Compound & Space group & Case & expt. & Theory & Remark & Result \\
\hline
RbMnTe2 & I-4m2 & - & a = 4.539, c = 15.055 Å (single crystal, single-crystal X-ray diffraction) & PBEsol & - & mass density 4.970 g/cm³; nearest-neighbor distance averaged over all atoms 2.873 Å; a-axis lattice constant 4.330 Å; average Te-site bond length (2 nearest neighbors) 2.593 Å \\
MnZnSc4Se8 & F-43m & - & - & PBEsol & - & net magnetic moment μ 0.4 Bohr magnetons per atom \\
Na2ScH5 & P4/mmm, no. 123 & - & - & r2SCAN & - & formation enthalpy -0.2 eV atom⁻¹ \\
TaRuCuPt & Pmmm & - & - & HSE06 & - & density of states within about 0.2 eV of the Fermi energy 0.129 states/eV per atom \\
Zr3Pd4In2 & P-3m1, no. 164 & at 6 GPa & - & HISS & - & cell volume per atom 18 Å³ per atom \\
CaAgSn2 & P4/nmm, no. 129 & - & - & r2SCAN & - & formation enthalpy -0.3 eV atom⁻¹ \\
NiPdTi2 & Pm, no. 6 & - & - & PBEsol & - & a-axis lattice constant 2.725 Å; length of lattice vector b 4.367 Å; length of lattice vector c 4.763 Å; mass density 7.668 g/cm³; nearest-neighbor distance averaged over all atoms 2.596 Å; conventional unit cell angle β 94.58 degrees \\
CsYHgSe3 & Cmcm, no. 63 & - & band gap 2.54 eV (single crystal, (001) face, single-crystal optical absorption) & M08-HX & - & calculated lowest direct band-gap energy E_dir 4.607 eV \\
CBrAs & R3m, no. 160 & - & - & rVV10 & - & m_e* 0.96 m_e \\
BaPbTi2O6 & Pmm2, no. 25 & on the lattice of BaPbSn2O6 & - & r2SCAN & doubtful & m_e* 0.89 m_e \\
Ti8MoWNi6 & I4/mmm, no. 139 & - & - & MACE-MPA-0 (machine-learned potential) & - & cell volume per atom 14 Å³ per atom \\
La2Au6Tl & P-3m1, no. 164 & - & - & PBEsol & - & formation enthalpy -0.5 eV atom⁻¹ \\
HfTiCo2Ge4 & P4mm, no. 99 & - & - & MACE-MPA-0 (machine-learned potential) & - & cell volume per atom 15 Å³ per atom \\
Ni3CuSn3 & Cm, no. 8 & - & - & PBEsol & - & cell volume per atom 16 Å³ per atom \\
Ga4NP3 & P3m1, no. 156 & +2% uniaxial strain along [1-100], other dimensions held & - & r2SCAN & - & nearest-neighbor distance averaged over all atoms 2.211 Å; shortest N–neighbor distance in the first coordination shell 1.963 Å; distance from N to its farthest first-shell neighbor 2.283 Å \\
LaY3Zn3Ga & R-3m & R-3m order with 50% unlike pairs & - & PBEsol & - & longitudinal sound speed in the polycrystalline material 4.157 km s⁻¹; v_t (polycrystal) 2.282 km s⁻¹; θ_D from elastic constants 267.1 K \\
SnIBr2 & C2/m, no. 12 & - & - & MACE-MPA-0+D3(BJ) (machine-learned potential) & - & cell volume per atom 43 Å³ per atom \\
pyrite-type PbO2 & Pa-3 & +1% uniaxial strain along [111] & - & PBEsol & - & energy difference ΔE with respect to the unstrained lattice 0.679 meV atom⁻¹; axial stress under uniaxial loading (tensile positive) 1.813 GPa \\
W3MnSe8 & R-3m, no. 166 & - & - & rev-vdW-DF2 & - & cell volume per atom 20 Å³ per atom \\
Nb3MoC2N2 & P3m1, no. 156 & - & - & MS-B86bl & - & calculated band gap E_g 0.0 eV \\
Ir2Ga5 & C2/c, no. 15 & - & - & PET-OMat-S (machine-learned potential) & - & lowest q = 0 optical phonon frequency ν_opt (minus sign if imaginary) 43.88 1/cm \\
AuSn4InSb4 & P2 & - & - & PET-OMat-S (machine-learned potential) & - & formation enthalpy 0.1 eV atom⁻¹ \\
BaSrTl4Te4 & P2/m, no. 10 & - & - & r2SCAN & - & direction-averaged hole mass m_h (harmonic mean) 0.304 m_e \\
AlFe & Pm-3m, no. 221 & - & formation enthalpy -50 kJ/mol (B2) & r2SCAN & doubtful: it relaxed to a cell whose proportions differ from the given one's by over 8% & formation enthalpy -0.2 eV atom⁻¹ \\